Calculated properties

PBEsol+DMFT run on TiPt5 (space group Cmmm) finished: maximum dynamically screened moment of a d shell in the paramagnetic state = 0.040 μB, maximum equal-time d-shell moment = 1.545 μB, QP mass enhancement = 1.016
hybrid DFT (HSE06) run on BaMoO4 (barium molybdate) (space group I41/a), in the unit cell of PbMoO4 finished: calculated Eg^dir = 5.596 eV; vs measured: BaMoO4 (I41/a): optical gap = 4.43 eV (at an unstated temperature, by optical absorption, on a single crystal)
DFT (r2SCAN) run on Al3B2P3As2 (space group R3m) finished: calculated band gap = 0.8 eV
SCAN+rVV10 run on ScZn2SbSO5 (space group P1) (remark: doubtful: it includes the strain energy of another functional's geometry) finished: E_mix (ref. ScZn2SbO6 and ScZn2SbS6, both R3) = 59.77 meV per atom
hybrid DFT (HSE06) run on alpha-bismuth ferrite, biaxially strained by -3% in the (0001) plane (remark: doubtful: two programs disagree under PBEsol) finished: minimum first-shell distance around O = 1.924 angstrom
hybrid DFT (HSE06) run on Ag2InGaSe4 (space group I-4) finished: cell volume per atom = 27 Å³ per atom
DFT (PBEsol) run on ErAuCu4 (space group F-43m) finished: cell volume per atom = 14 Å³ per atom
DFT (PBEsol) run on Pt2CdCu (space group P4/mmm) finished: calculated band gap = 0.0 eV
hybrid DFT (HSE06) run on BaSrS2O8 (space group R-3) finished: cell length a = 5.163 angstrom, cell length c = 23.19 angstrom, calculated density = 3.880 g/cm3, nearest-neighbor distance averaged over all atoms = 1.686 angstrom, minimum first-shell distance around Ba = 2.934 angstrom, distance from barium to the furthest atom in its first coordination sphere = 3.003 angstrom
optB88-vdW run on Zn3InGaO6 (space group R3m) finished: calculated Eg^dir = 1.141 eV
DFT (PBEsol) run on PtAg3 (space group Pm-3m), (111) biaxial strain, ε∥ = +2%, ε⊥ = 0 (remark: without LO-TO splitting) finished: highest phonon wavenumber at q = 0 (without LO–TO splitting) = 171 cm⁻¹
hybrid DFT (HSE06) run on InAl3Sb2P2 (space group P3m1), +1% strain applied along the [1-100] axis finished: frequency of the lowest Γ-point optical mode (negative values denote imaginary frequencies) = 42.97 cm⁻¹
DFT (PBEsol) run on Rb2SICl3Br2 (space group Fmm2), in the unit cell of Cs2SICl3Br2 (remark: without LO-TO splitting) finished: highest phonon wavenumber at q = 0 (without LO–TO splitting) = 322 cm⁻¹
PET-OMAD-S (machine-learned potential) run on TaNbAsSb (space group Pc) finished: Voigt–Reuss–Hill shear modulus = 69.84 GPa, Hill-averaged Young's modulus = 182.0 GPa, VRH Poisson's ratio = 0.303, vL (polycrystal) = 4.905 km/s, isotropic aggregate VS = 2.607 km/s, Debye temperature ΘD from the average sound velocity = 325.0 K
r²SCAN+SOC run on SnSi3CGe3 (space group R3m) finished: DOS near EF (about ±0.2 eV) = 0.023 states/eV per atom
SevenNet-l3i5 (machine-learned potential) run on PtS (platinum(II) sulfide) (space group P42/m), biaxially strained by +0.75% in the (001) plane finished: strain energy per atom = 1.112 meV per atom, average in-plane stress (tensile positive) = 1.313 GPa